Simulation summary

SrAu2 (P6/mmm) by DFT (PBEsol) => volume 24.6 Å³/atom [experimental value: SrAu2 (Imma): volume = 24.15 Å³/atom (diffraction)]
monoclinic Cu2GeS3, spin polarization neglected by hybrid DFT (HSE06) => theoretical band gap 1.06 eV [experimental value: Cu2GeS3 (Cc): band gap = 1.59 eV (exciton photoluminescence)]
Na2CaSiO4 (I-4) by hybrid DFT (HSE06) => theoretical least direct gap 5.39 eV
CeNiBe (P-62m) by DFT (PBE) => density 7.14 g/cm³, energy above competing phases 90 meV/atom, cohesive energy 4.51 eV/atom, states at Fermi level 1.24 per eV per atom
tsumoite (BiTe) by DFT (r2SCAN) => volume 36.2 Å³/atom [experimental value: volume = 33.94 Å³/atom (diffraction)]
CsAuO (I4/mmm) by r²SCAN+rVV10 => change of the mean refractive index with pressure 29.04 10⁻³ per GPa, largest stress-optic coefficient 24.8 per TPa, largest acousto-optic figure of merit for longitudinal sound 56.36 10⁻¹⁵ s³/kg, largest Brillouin figure n⁷p²/ρv 370 10⁻⁹ m² s/kg
MoPoTe2 (Pmm2) by r²SCAN+rVV10, from the Fermi surface => mean plasma frequency 4.29 eV
C2H12B10 (C2/m) by r²SCAN+rVV10 => highest vibration at Γ, without the longitudinal shift 3192 cm⁻¹, strongest Raman line between 700 and 1400 cm⁻¹ 788 cm⁻¹, scattering efficiency of the strongest Raman line between 700 and 1400 cm⁻¹ 153.3 10⁻⁹ per cm and steradian, scattering efficiency of all the Raman lines between 700 and 1400 cm⁻¹, longitudinal ones aside 327.3 10⁻⁹ per cm and steradian, share of the strongest Raman line between 700 and 1400 cm⁻¹ in the spectrum's area 18 %
TaP (P63/mmc) by DFT (r2SCAN) => density 11.22 g/cm³, energy above competing phases 104 meV/atom, cohesive energy 6.60 eV/atom, states at Fermi level 0.40 per eV per atom [experimental value: TaP (tetragonal, I41md): density = 11.15 g/cm³ (theoretical density)]
V3Rh (R-3m) by r²SCAN+rVV10 => formation energy -0.10 eV/atom
VGa3 (I4/mmm) by DFT (r2SCAN) => density 7.51 g/cm³, energy above competing phases 43 meV/atom, cohesive energy 3.49 eV/atom, states at Fermi level 0.19 per eV per atom
Li2RhIn (F-43m) by DFT (r2SCAN) => highest vibration at Γ, without the longitudinal shift 386 cm⁻¹, lowest optical vibration 160 cm⁻¹, root-mean-square frequency of the vibrations 256 cm⁻¹
LiZnSb (F-43m) by HSE06, on the structure from r²SCAN, of the electrons alone, at long wavelengths => refractive index in HSE06 3.716, birefringence in HSE06 0.000
HgF2 (Fm-3m) by r²SCAN+rVV10 => density 9.42 g/cm³, energy above competing phases 8 meV/atom, cohesive energy 2.49 eV/atom [experimental value: cohesive energy = 2.25 eV per atom (heats of formation)]
MnIrB4 (Pmm2) by r²SCAN+rVV10 => magnetic moment 0.00 μB/atom
SrMgH4 (Cmc21) by DFT (r2SCAN) => largest coupling of a longitudinal thickness vibration 8.8 %, largest longitudinal piezoelectric strain coefficient 19.3 pC/N, largest longitudinal piezoelectric stress coefficient 0.74 C/m², largest transverse coefficient e31,f of a clamped film 0.72 C/m², largest longitudinal piezoelectric voltage coefficient 176.8 mV m/N, largest harvesting figure e31,f²/ε 5.1 GPa